Simulation summary

CsCl-type YZn / PBEsol / density of states within about 0.2 eV of the Fermi level 1.142 states/eV per atom / mean Fermi velocity 2.914 10⁵ m/s / shear modulus (Hill average) 34.77 GPa / Young's modulus (Hill average) 88.77 GPa / elastic constant C11 95.75 GPa / elastic constant C12 51.50 GPa; vs experimental value: C11 = 99.7 GPa (single crystal, single-crystal measurement), C12 = 46.5 GPa (single crystal, single-crystal measurement)
Sn4Ge3Si3 (No. 44) / r²SCAN (remark: doubtful) / density of states within about 0.2 eV of the Fermi level 0.046 states/eV per atom